Calculated properties

Within r²SCAN+rVV10, La₅Se₇ (C2/m) is found to have an occupation n_5d per La atom of 1.8, an occupation n_4f per La atom of 0.2, a DOS-weighted average of E − EF over occupied La 4f states of -3.04 eV, an occupation n_4p per Se atom of 4.6 and a DOS-weighted average of E − EF over occupied Se 4p states of -3.65 eV.
Within r²SCAN, Fe₅Rh₆Zn (Immm) is found to have a Zn-site Vzz of -0.30 ×10²¹ V/m², a ηQ(Zn) of 0.34, an absolute value of eQV_zz/h at the zinc nucleus of 0.876 MHz and a Zn NQR frequency ν_NQR (highest line) of 0.257 MHz.
Within r²SCAN, akimotoite (magnesium metasilicate) is found to have a B0 of 212 GPa. Experiment gives it a bulk modulus of 210 GPa (ilmenite, 298 K, adiabatic).
barite-type rubidium perchlorate was studied in r²SCAN, where its Rb-site Vzz equals -1.75 ×10²¹ V/m², its ηQ(Rb) equals 0.27, its absolute value of eQV_zz/h at the rubidium nucleus equals 5.65 MHz, its Rb NQR frequency ν_NQR (highest line) equals 2.86 MHz, its Cl-site Vzz equals 0.21 ×10²¹ V/m² and its ηQ(Cl) equals 0.93. Measurements on it find a field gradient asymmetry of 0.21 (for Rb, by nuclear magnetic resonance, on a single crystal) and a quadrupole coupling of 3.3 MHz (for Rb, for ⁸⁷Rb, by nuclear magnetic resonance, on a single crystal).
ThCr2Si2-type SrCo2P2 (I4/mmm) was studied in r²SCAN, where its interband ε2 at 0.5 eV equals 25, its interband ε2 at 0.75 eV equals 25, its interband ε2 at 1 eV equals 15, its interband ε2 at 1.25 eV equals 18, its interband ε2 at 1.5 eV equals 13 and its interband ε2 at 2 eV equals 9.7.
Within r²SCAN+rVV10, Ta₂CTe₂ (R3̄m) is found to have a position of the reflectivity dip of 570 nm and a reflectance at the dip minimum of 32 %.
YCoRh₂C (P4/mmm) was studied in r²SCAN, where its average Bader volume per Y atom equals 13.0 Å³, its average Bader volume per Co atom equals 12.4 Å³, its average Bader volume per Rh atom equals 17.1 Å³ and its average Bader volume per C atom equals 8.3 Å³.
Within r²SCAN, ZrMnRuRh (F-43m) is found to have an electronic DOS at the Fermi energy of 0.77 per eV per atom.
Cr(NH₃)₄ICl₂ (C2/m) was studied in r²SCAN+U+rVV10, where its average Bader volume per Cr atom equals 8.6 Å³, its average Bader volume per N atom equals 14.3 Å³, its average Bader volume per H atom equals 3.8 Å³, its average Bader volume per I atom equals 53.6 Å³ and its average Bader volume per Cl atom equals 32.2 Å³.
Within r²SCAN, BaPtPbH2 (P63/mmc) is found to have a m(Ba) of 0.04 μB, a m(Pt) of 0.05 μB and a m(Pb) of 0.12 μB.
Within r²SCAN, Pt₅AlSn (P4/mmm) is found to have a mean atomic volume of 17 Å^3/atom.
Within r²SCAN+U, CaFe₂(PO₄)₂ (C2/c) is found to have an avg. Bader charge (Ca) of 1.67 e, an avg. Bader charge (Fe) of 1.52 e, an avg. Bader charge (P) of 3.87 e and an avg. Bader charge (O) of -1.56 e.